When neptunium monophosphide (space group P6_3/mmc, hexagonal) is calculated with r²SCAN-L (remark: doubtful: it relaxed to a cell whose proportions differ from the given one's by over 8%), the volume per atom is 25 Å3/atom.
We ran revTPSS on B1 strontium oxide and found that its direction-averaged hole mass mh (harmonic mean) is 0.825 m_e.
When L12 CrPd3 (space group Pm-3m) (-0.8% biaxial strain in the (001) plane) is calculated with PBEsol, the net spin moment is 0.0 μB per atom.
When NbZr3Se5Te3 (space group P3m1) is calculated with rVV10, the volume per atom is 27 Å3/atom.
We ran PET-OMat-S (machine-learned potential) on kesterite-type CZTS (+2.4% biaxial strain in the (110) plane) and found that its volume per atom is 21 Å3/atom. In the lab, unstrained Cu2ZnSnS4 (I-4) shows a volume of 20.02 Å³/atom (293 K, diffraction).
We ran SCAN on TiRu3Al5 (space group Imm2, orthorhombic) and found that its average DOS within approximately ±0.2 eV of the Fermi level is 0.408 states/eV per atom.
We ran MACE-MPA-0 (machine-learned potential) on NaInSnTe4 (space group I-4) and found that its bulk modulus B is 16 GPa.
We ran PBEsol on CSi4 (space group Imm2, orthorhombic) (+4.5% biaxial strain in the (001) plane) and found that its calculated Eg is 0.0 eV. In experiments on Si0.8C0.2 (alloy, amorphous), the band gap is 2.0 eV (film, plasma-deposited from SiH4 and C2H4).
We ran PET-MAD-S 1.6 (machine-learned potential) on RbTaP2O8 (space group C2/m, monoclinic) (+0.5% uniaxial strain along [001]) and found that its volume per atom is 16 Å3/atom.
When Co2Al3 (space group I4/mmm, tetragonal) is calculated with PBEsol (remark: without LO-TO splitting), the highest optical phonon frequency at Γ is 417 cm^-1.
We ran rVV10 on CH7P7O4 (space group Pc, monoclinic) and found that its lattice parameter a is 3.824 Å, its b is 8.646 Å, its lattice constant c is 17.05 Å, its mass per unit volume is 1.785 g cm⁻³, its mean distance to the closest neighbouring atom is 1.503 Å and its lattice angle β of the conventional cell is 98.22 °.
When C4H5BrClN3 (space group P-1, triclinic) (+3% biaxial strain in the (001) plane) is calculated with r²SCAN+D3(BJ), the calculated Eg (direct) is 2.745 eV.
We ran MACE-MPA-0 (machine-learned potential) on Pt5Ag3 (space group R-3m) and found that its volume per atom is 16 Å3/atom.
We ran WC on Na5CuN2 (space group I4/mmm, tetragonal) (+1% uniaxial strain along [001]) and found that its average DOS within approximately ±0.2 eV of the Fermi level is 0.430 states/eV per atom, its strain-induced change in total energy is 0.801 meV atom⁻¹ and its uniaxial stress σ (positive in tension) is 1.086 GPa.
We ran PBEsol+SOC on Pt3Ni (space group P6_3/mmc, hexagonal) (at 8 GPa) and found that its net spin moment is 0.2 μB per atom.
When Ti3Co13 (space group P-6m2, hexagonal) (at 4 GPa) is calculated with r2SCAN (remark: doubtful), the ΔV/V0 is -1.898 %.
We ran r²SCAN+SOC on iridium monosilicide (space group Pm-3m, cubic) and found that its calculated Eg is 0.0 eV.
We ran PBEsol on lithium trisilicate (space group Pbcm, orthorhombic) (+0.8% uniaxial strain along [100]) and found that its calculated Eg (direct) is 5.316 eV.
We ran HSE06 on NaCd2InS4 (space group Cm) and found that its calculated Eg is 2.3 eV.
We ran r2SCAN on Ti5Al2C3 (space group R-3m, rhombohedral) (-1% biaxial strain in the (11-20) plane) and found that its volume per atom is 13 Å3/atom.
When Sr2MnO3 (space group C2/c, monoclinic) (-2% biaxial strain in the (001) plane) is calculated with r2SCAN (remark: not the ground state), the maximum first-shell bond length around strontium is 2.836 Å and the εzz (z normal to the (001) plane) is 1.864 %.
We ran PET-OMat-S (machine-learned potential) on TiNi2Ga (space group P4/mmm, tetragonal) (on the lattice of TiNi2Al) and found that its lowest zone-centre optic mode frequency (negative when imaginary) is 131.1 cm^-1.
We ran r2SCAN on Sc2CoPb (space group P4/mmm, tetragonal) (remark: doubtful: it relaxed to a cell whose proportions differ from the given one's by over 8%) and found that its average DOS within approximately ±0.2 eV of the Fermi level is 0.388 states/eV per atom, its average Fermi velocity is 5.048 10⁵ m/s, its spin polarization near EF is 14.35 %, its maximum atom-resolved spin moment is 1.721 μB and its orbital part of the moment on the most strongly magnetic element is 0.051 μB.
When Li2PbGeSe4 (space group I-42m, tetragonal) is calculated with HSE06, the formation energy per atom is -0.8 eV per atom.